First-principles data

Sn2PbMgTe4 [Imma], Imma ordering, 46% unlike pairs | GW (G₀W₀@r²SCAN) | calculated energy gap 0.40 eV
C4N5S3 [P-1], under 1 GPa | HSE06+D3(BJ) | calculated energy gap 0.00 eV
CoCs2SeSF [Cm], under uniaxial strain of +2% in the [11-20] direction | HSE (remark: doubtful) | CBM effective mass 0.76 m₀
Hg4CdSe2Te3 [I-4m2] | SevenNet-l3i5 (machine-learned potential) | bulk modulus B0 37 GPa
chalcopyrite magnesium silicon phosphide, under uniaxial strain of +1% in the [100] direction | GGA-PBEsol | CBM effective mass 0.35 m₀
InZnAsSe [R3m] | HSEsol | calculated minimum direct energy gap 0.850 eV | median photon energy of the optical transitions 4.761 eV
α-cristobalite germanium dioxide, under uniaxial strain of -2% in the [100] direction | PET-OMAD-S (machine-learned potential) | total energy per atom referenced to zero strain 0.765 meV/atom | σ (uniaxial, tension positive) -0.852 GPa
Bi3Mg4K [P4/mmm] | r²SCAN | E_form -0.46 eV/atom
HgEu3STe3 [R3m], +3% (11-20) biaxial strain, out-of-plane dimension fixed | HSE | maximum local spin moment 6.969 μ_B
TaW5Mo4 [P4/mmm], +3% biaxial strain in the (001) plane, other dimensions held | GGA-PBEsol | R(589 nm) 57.88 % | index of refraction at 589 nm 3.893 | extinction coefficient κ (λ = 589 nm) 3.610 | index of refraction at 193 nm 0.945 | extinction coefficient κ (λ = 193 nm) 2.982
Al3Pt2 [P-3m1] | EAM (force field) | cell volume per atom 16.4 Å³ per atom
nickel niobate [Cmmm] | MACE-MPA-0 (machine-learned potential) (remark: not the ground state) | cell volume per atom 11.9 Å³ per atom [measured: NiNb2O6 (Pbcn): volume 11.09 Å³/atom (diffraction)]